compound & space group & system & expt. & theory & remark & result \\
\hline
Au2CuSn & P4mm & (110) surface, 10.1 Å film & - & DFT (r2SCAN) & doubtful: it includes the strain energy of another functional's geometry & surface energy σ 0.52 J/m^2 \\
tetragonal TiCa$_{2}$SiO$_{6}$ & P4/mmm & - & TiCa2SiO6 (Fm-3m): volume 10.17 Å³/atom (diffraction) & MACE-MPA-0+D3(BJ) (machine-learned potential) & - & V/N 10.4 Å3/atom \\
hexagonal ZrSeTe & P-6m2 & neutral vacancy on the Se sublattice, vs. pure elements, 24 atoms/cell & - & DFT (LDA) & doubtful: it includes the strain energy of another functional's geometry & E$_{form}$ 1.95 eV \\
tin monoxide & - & freestanding sheet & - & HSE06+D3(BJ) & - & electron affinity 2.10 eV \\
orthorhombic HgYCsSe$_{3}$ & Cmcm & - & volume 30.65 Å³/atom (153 K, diffraction) & DFT (PBEsol) & - & V/N 30.5 Å3/atom \\
orthorhombic Si$_{4}$CSn$_{3}$ & Pmm2 & - & - & DFT (PBEsol) & - & mean density of states in a window of roughly ±0.4 eV centred on E$_{F}$ 0.138 states/eV per atom \\
Cu3Au-type Pt$_{3}$V & - & Ti incorporated on the vanadium sublattice, x_Ti = 25% & - & DFT (r2SCAN) & - & mean density of states in a window of roughly ±0.4 eV centred on E$_{F}$ 0.747 states/eV per atom; spin polarization near E$_{F}$ 55.60 %; net spin magnetisation per cell 4.507 μ_B; maximum spin magnetic moment on a single atom 1.698 μ_B \\
MgSiP2 & R-3m & (10-10) surface, 7.1 Å film & - & DFT (PBE) & - & average nearest-neighbor distance 2.385 angstrom; film thickness t from the outermost nuclear positions 6.815 angstrom; shortest interatomic distance d$_{min}$ 2.231 angstrom \\